r²SCAN run on V2Ru3Be (space group P-3m1), (10-12) facet finished: electron work function = 4.81 eV
r²SCAN+rVV10, against HSE06's band edges run on ordered ZnTe0.5Se0.5 (space group R3m), Sn(Se) center finished: donor CTL below the CB minimum = 1.31 eV, acceptor level above the VBM = 0.79 eV, energy separation between the deepest defect level and the nearest band edge = 0.76 eV
r²SCAN+rVV10 run on beta-bismuth niobate finished: average volume per atom = 13.5 Å³ per atom [measured: volume 13.55 Å³/atom (diffraction)]
r²SCAN+rVV10 run on Ba5P4 (space group Cmce) finished: bulk elastic modulus = 39 GPa
r²SCAN run on CaNd63 (space group Fm-3m) (remark: 4f levels left out) finished: computed energy gap = 0.00 eV
r²SCAN run on BaAuGa2Ge (space group I4mm) finished: average volume per atom = 22.7 Å³ per atom
r²SCAN run on La3Cu4Sn4 (space group Immm), (011) facet finished: electron work function = 3.61 eV
r²SCAN+U run on MgMn5O8 (space group I-4m2) finished: G = 55 GPa, Young's modulus (Y) = 146 GPa
r²SCAN run on ZrNi2Si2 (space group I4/mmm) finished: ρ = 6.48 g/cm³, decomposition energy ΔEd (compound minus competing phases) = -43 meV atom⁻¹, cohesive energy Ec = 5.71 eV per atom, electronic DOS g(EF) = 0.51 per eV per atom
r²SCANh run on Ag8Zn4MnSc3F28 (space group Pm) finished: ρ = 5.07 g/cm³, decomposition energy ΔEd (compound minus competing phases) = 11 meV atom⁻¹
r²SCAN run on Nb14S5 (space group Pnma), interstitial F finished: Eb of one added F atom = 1.97 eV, relaxation volume of one F interstitial = 12.0 Å^3, change in total magnetization of the cell upon insertion of one F atom = 0.00 μB
r²SCAN run on Ti3SnN2 (space group P6_3/mmc) finished: bulk elastic modulus = 182 GPa
r²SCAN run on W2O5 (tungsten pentoxide) (space group P2/m) finished: average volume per atom = 12.9 Å³ per atom
r²SCAN+U, at the ground state's structure run on Ba9Y2Si6O24 (space group R-3) finished: estimated energy separation from the Ce³⁺ 5d state to the conduction band minimum = 1.01 eV
r²SCAN+rVV10 run on PtSi3P2 (space group P1) finished: average volume per atom = 17.0 Å³ per atom
r²SCAN run on Ta4GaB (space group P4/mcc), (102) facet finished: electron work function = 4.28 eV
r²SCAN run on Ti2NbSn (space group Cmcm), N(i) center finished: Eb of one added N atom = 3.34 eV, relaxation volume of one N interstitial = 5.2 Å^3, change in total magnetization of the cell upon insertion of one N atom = 0.00 μB
HSEsol run on PbMg8Be7Te16 (space group I-4) finished: computed energy gap = 1.51 eV
r²SCAN run on V11Ge8 (space group Pnma) finished: formation enthalpy = -0.39 eV per atom
GGA-PBEsol run on Mn3InN (space group Pm-3m), (310) surface finished: electron work function = 4.25 eV
GW (G0W0 from r²SCAN) run on Pb2Bi2Se5 (space group P-3m1), start: r²SCAN finished: computed energy gap = 0.77 eV
rev-vdW-DF2 run on InTe3 (space group Cmcm) finished: magnetic moment per atom = 0.00 Bohr magnetons per atom
r²SCAN run on Nb2N3 (space group Pnma), (100) surface finished: electron work function = 5.41 eV
r²SCAN run on CoCN2 (space group P63/mmc) finished: magnetic moment per atom = 0.00 Bohr magnetons per atom
r²SCAN+rVV10 run on Cd8Zn23PdTe32 (space group P-42m) finished: ρ = 5.77 g/cm³, decomposition energy ΔEd (compound minus competing phases) = 34 meV atom⁻¹, cohesive energy Ec = 2.58 eV per atom, electronic DOS g(EF) = 0.00 per eV per atom
r²SCAN run on LiCu2PS4 (space group I-42m) finished: G = 29 GPa, Young's modulus (Y) = 77 GPa
r²SCAN run on Ag2InGaTe4 (space group I-4) finished: G = 16 GPa, Young's modulus (Y) = 42 GPa
r²SCAN run on Ac2Au3Zn (space group Fmmm) finished: formation enthalpy = -0.84 eV per atom
derived from a search for surface states (r²SCAN) run on Ca3Al2O6 (tricalcium aluminate) (space group I4/mmm) (remark: may differ on a face or cut of like energy) finished: semi-local surface gap normalised to the bulk value, Eg,surf/Eg,bulk = 99 %
r²SCAN run on Hf4N3 (space group R-3m), (10-17) facet finished: surface formation energy = 1.78 J/m2
HSE run on Cu3As (tricopper arsenide) (space group Pm-3m) finished: computed energy gap = 0.00 eV
r²SCAN+rVV10 run on HgInPSe (space group R3m) finished: average volume per atom = 27.0 Å³ per atom